PtPdSe2 (C2/m), using the PdPtTe2 cell parameters by PBE+D3(BJ) → calculated E_gap 0.0 eV
TiNbBa2O6 (P4/mmm), +2% biaxial strain parallel to (110) by GGA-PBE → calculated E_gap 0.0 eV
tetragonal perovskite lead(II) titanate by GW (G₀W₀@PBE) → calculated E_gap 3.8 eV
B1 yttrium(III) nitride by HSE → calculated E_gap 1.1 eV [expt.: band gap = 1.5 eV]
AgAs2 (Pnnm) by LDA (VWN) → calculated E_gap 0.0 eV
GaInCu2O4 (P-3m1), -1.2% [1-100] uniaxial strain by HSE → calculated E_gap 1.9 eV
InGaO3 (R3c), +3% biaxial strain in the (11-20) plane by GGA-PBEsol → calculated E_gap 1.1 eV [expt.: unstrained InGaO3 (β-Ga2O3 type, C2/m): band gap = 3.3 eV (approximate)]
CaMg2Bi2 (P-3m1), +0.5% biaxial strain in the (0001) plane by r²SCAN → calculated E_gap 1.1 eV
w-boron nitride, +2% [11-20] uniaxial strain by GLLB-SC → calculated E_gap 7.7 eV [expt.: unstrained BN (hexagonal, P63/mmc): band gap = 5.96 eV (indirect)]
AgNb (Pmma) by GGA-PBE → calculated E_gap 0.0 eV
InAl2GaS6 (R3), +2.4% biaxial strain in the (11-20) plane by HSE06@PBE → calculated E_gap 2.5 eV
gallium mononitride by HSEsol → calculated E_gap 3.2 eV [expt.: band gap = 3.4 eV (wurtzite, optical)]
PbCs2O3 (Cmc21) by TPSS → calculated E_gap 1.6 eV
ScLiAg2Cl6 (Fm-3m) by GGA-PBEsol → calculated E_gap 1.5 eV
M'-yttrium orthotantalate, P2/c before relaxation by HSE06@PBE → calculated E_gap 5.9 eV [expt.: optical gap = 5.1 eV (at an unstated temperature, from absorption and luminescence, on a powder)]
Ag2TaNbO6 (R-3) by HSE06@PBE → calculated E_gap 3.4 eV